tetragonal La₂MoSbTe₂ (P4̄m2) was studied in MACE-MPA-0 (machine-learned potential), where its elastic constant C11 equals 68.68 GPa, its elastic constant C12 equals 47.49 GPa, its elastic constant C13 equals 31.65 GPa, its elastic constant C33 equals 67.87 GPa and its elastic constant C44 equals -5.69 GPa.
Within PET-OMAD-S+D3(BJ) (machine-learned potential), CuAu-ordered In₀.₅Ga₀.₅P (P4̄m2) is found to have a lowest optical phonon at the zone centre (negative if imaginary) of 67.16 cm⁻¹.
AgOsCa2O6 (Fm-3m) was studied in MACE-MPA-0 (machine-learned potential) (remark: without LO-TO splitting), where its top optical phonon equals 699 cm-1.
Within PBEsol, trigonal Bi₂Pt (P3̄m1) (C2/m before relaxation) is found to have a volume of 26.4 Å³/atom. In the lab, Bi2Pt (Pa-3) shows a volume of 25.09 Å³/atom (diffraction).
Within r2SCAN, orthorhombic CoMn₂Ni (Pmmm) is found to have a density of states within about 0.4 eV of the Fermi level of 0.800 states/eV per atom, a spin polarisation near the Fermi level of -44.16 % and a largest spin moment on one atom of 3.451 μB.
Within RPBE, Ge2HfSnO6 (I4mm) (at 6 GPa) is found to have a volume of 13.7 Å³/atom.
Within PBEsol, chromite (Cr₂FeO₄) (uniaxial strain ε = +2% along [110]) (remark: doubtful) is found to have a density of states within about 0.4 eV of the Fermi level of 0.452 states/eV per atom and a spin polarisation near the Fermi level of 86.74 %.
rhombohedral GeHf₃O₈ (R3̄) was studied in LDA (VWN), where its computed band gap equals 3.46 eV.
Within GFN1-xTB (tight binding), rhombohedral AlAs₄Ga₆P₃ (R3m) (biaxial ε∥ = +2%, (0001) plane) is found to have an energy relative to the unstrained cell of 7.323 meV/atom and a mean in-plane stress, positive in tension of 2.467 GPa.
Within PW91, orthorhombic CsGaOS (Pmm2) (remark: doubtful: it includes the strain energy of another functional's geometry) is found to have an energy of formation of -1.15 eV/atom.
Sc2AsPO8 (I-4m2) (-1.5% biaxial strain in the (001) plane) was studied in PBEsol, where its volume equals 10.8 Å³/atom.
Li2TaNbO6 (R-3) (-0.5% uniaxial strain along [11-20]) was studied in revPBE (remark: doubtful: the result may have an error that comes from the set-up or the analysis), where its mean electron mass equals 0.61 m_e.
defect chalcopyrite In₂Se₄Zn (biaxial ε∥ = +2%, (001) plane) was studied in PBEsol, where its lattice constant a equals 5.789 Å, its lattice constant c equals 11.26 Å, its density equals 5.377 g/cm³, its mean distance to the nearest neighbour equals 2.510 Å, its shortest distance from Se to its first shell of neighbours equals 2.470 Å and its longest distance from Se to its first shell of neighbours equals 2.612 Å. When unstrained In2Se4Zn (I-4) is measured, a = 5.71 Å. When unstrained In2Se4Zn (defect chalcopyrite, I-4) is measured, the density is 5.44 g/cm³.
Within PBE, WN2 (P63/mmc) is found to have a computed band gap of 1.23 eV.
h-MgO (P63/mmc) was studied in PBEsol, where its lowest optical phonon at the zone centre (negative if imaginary) equals 288.6 cm⁻¹.
Within vdW-DF-C09, tetragonal O₂Si (I4₁/amd) is found to have a bulk modulus of 228 GPa. In the lab, O2Si (phase not stated) shows a bulk modulus of 37.8 GPa (298 K, crystalline, molar volume 22.69 cm3).
Cd3ZnS3Se (R3m) (+0.8% biaxial strain in the (10-10) plane) was studied in PBEsol, where its lattice constant c equals 10.11 Å, its density equals 4.958 g/cm³, its mean distance to the nearest neighbour equals 2.429 Å, its shortest distance from Se to its first shell of neighbours equals 2.458 Å, its longest distance from Se to its first shell of neighbours equals 2.609 Å and its strain normal to the (10-10) plane equals -0.842 %.
tetragonal K₂NbO₆Ta (P4mm) (biaxial ε∥ = +1%, (001) plane) was studied in vdW-DF-C09 (remark: doubtful), where its hole mass (harmonic mean over directions) equals 1.417 m_e.
Within PBE, tetragonal ClFSn (P4/nmm) (remark: without LO-TO splitting) is found to have a top optical phonon of 275 cm-1.
Within LDA, orthorhombic BrF₃ (Cmc2₁) (ε = +3% along [001], all other strain components zero) is found to have a hole mass (harmonic mean over directions) of 2.070 m_e.
Within PBEsol, Mo3Fe3Sn2 (Amm2) (+2.4% uniaxial strain along [001]) is found to have a net moment of 0.87 μB/atom.
orthorhombic B₄MnNb (Pmmm) was studied in PET-OMat-S (machine-learned potential), where its energy of formation equals -0.44 eV/atom.
A sheet of AlN was studied in HSE06@PBE, where its computed band gap equals 4.05 eV.
Within rSCAN, monoclinic Cu₂O₇V₂ (C2/m) is found to have a net moment of 0.00 μB/atom.